formula	space group	system	method	remark	result	measured
AlBN$_{2}$	Pmc2$_{1}$, No. 26	-	DFT (PBEsol)	-	lowest zone-center optical phonon frequency (negative if imaginary) 251.3 cm-1; mean clamped-ion dielectric constant 4.837; directionally averaged long-wavelength refractive index 2.199	-
SnHfO$_{4}$	P2$_{1}$/c, No. 14	-	DFT (PBEsol)	-	ε(0) 18	-
wolframite-type TaInO$_{4}$	-	-	DFT (PBE)	-	direction-averaged hole mass m$_{h}$ (harmonic mean) 2.117 m_e	-
PdPtGe	Amm2	+1.8% shear strain between [010] and [001]	DFT (PBEsol)	-	density of states within about 0.2 eV of the Fermi energy 0.239 states/eV per atom; strain energy 0.514 meV per atom; τ$_{shear}$ 0.653 GPa	-
Si$_{5}$CGe$_{4}$	Imm2, No. 44	-	DFT (LDA)	-	lowest zone-center optical phonon frequency (negative if imaginary) 74.70 cm-1	-
NbZrHf$_{2}$O$_{8}$	P$\bar{4}$m2, No. 115	ε$_{biax}$ = +2.4% in the (001) plane	DFT (PBEsol)	-	V/N 11 Å3/atom	-
KRbBi2F8	P2/m	-	DFT (PBEsol)	-	ε(0) 36	-
GeSiS$_{2}$Se$_{2}$	P1, No. 1	P1 chemical order, 67% hetero-pairs	DFT (LDA)	-	total energy minus that of the C2 configuration in which 67% of pairs are unlike 0.467 meV per atom	-
Ni$_{2}$RuV$_{4}$Ge$_{8}$	P$\bar{4}$m2, No. 115	-	DFT (PBE)	-	V/N 15 Å3/atom	-
CuMg$_{3}$O$_{4}$	P2/m, No. 10	-	SevenNet-0 (machine-learned potential)	-	formation enthalpy -2.1 eV atom⁻¹	-
Eu$_{3}$SrO$_{4}$	Pm$\bar{3}$m, No. 221	-	DFT (PBEsol)	-	density of states within about 0.2 eV of the Fermi energy 0.570 states/eV per atom; spin polarization near the Fermi level 83.92 %; largest single-site spin moment (m$_{max}$) 6.703 Bohr magnetons	-
GeSi5C6	P3m1	-1.5% biaxial strain in the (0001) plane	DFT (PBE)	-	V/N 10 Å3/atom	-
GeSSe	-	two-dimensional structure, in-plane ε$_{xx}$ = ε$_{yy}$ = +1%	DFT (PBE)	-	average nearest-neighbour interatomic distance 2.505 Å; vertical distance between the top and bottom atoms 2.891 Å; min. Ge–1NN distance 2.477 Å; maximum first-shell Ge–neighbour separation r$_{max}$ 2.560 Å	-
ZnCd$_{2}$MgTe$_{4}$	Cm, No. 8	[001] axis strained by +1%, remaining dimensions unchanged	HSE06@PBE	-	calculated band gap 1.7 eV	-
Al$_{3}$P$_{2}$As	Imm2, No. 44	in the Ga$_{3}$P$_{2}$As lattice	DFT (PBEsol)	without LO-TO splitting	maximum zone-center phonon frequency (no LO-TO splitting) 441 cm-1	-
InCo$_{2}$Sb	P2$_{1}$, No. 4	-	DFT (PBE)	-	density 8.801 g/cm3; average nearest-neighbour interatomic distance 2.483 Å; unit cell dimension a 5.076 Å; unit-cell edge length b 5.021 Å; unit-cell parameter c 5.326 Å; conventional unit cell angle β 99.82 deg	-
Zn$_{2}$MgO$_{3}$	P3m1, No. 156	P3m1 chemical order, 17% hetero-pairs	DFT (PBEsol)	-	V/N 12 Å3/atom	-
ScVW	Imma	-	DFT (PBE)	-	density 8.742 g/cm3; average nearest-neighbour interatomic distance 2.805 Å; unit cell dimension a 5.320 Å; unit-cell edge length b 5.334 Å; unit-cell parameter c 7.491 Å; mean distance between the scandium site and the 16 closest atoms 3.152 Å	-
Sn$_{2}$ZrS$_{4}$Se$_{2}$	P3m1, No. 156	-	PBE+D3(BJ)	-	unit cell dimension a 3.698 Å; unit-cell parameter c 17.52 Å; density 4.918 g/cm3; average nearest-neighbour interatomic distance 2.604 Å	-
PbCaF$_{4}$	P4/nmm, No. 129	-	PET-MAD-S 1.6+D3(BJ) (machine-learned potential)	-	V/N 15 Å3/atom	-
PtCu$_{2}$	R32, No. 155	-	WC	-	density of states within about 0.2 eV of the Fermi energy 0.518 states/eV per atom	-
Al$_{3}$GaAs$_{2}$Sb$_{2}$	P3m1, No. 156	-	LDA (VWN)	-	calculated band gap 0.0 eV	-
TiSnBa$_{2}$O$_{6}$	P4mm, No. 99	shear strain of +1.5% between the [001] and [100] directions	DFT (r2SCAN)	-	average nearest-neighbour interatomic distance 2.139 Å; min. Ti–1NN distance 1.827 Å; maximum first-shell Ti–neighbour separation r$_{max}$ 1.985 Å	-
CdI2-type PdTe$_{2}$	-	at a pressure of 3 GPa	optB88-vdW	-	V/N 25 Å3/atom	PdTe2 (P-3m1) at ambient pressure: volume 23.90 Å³/atom (113 K, diffraction)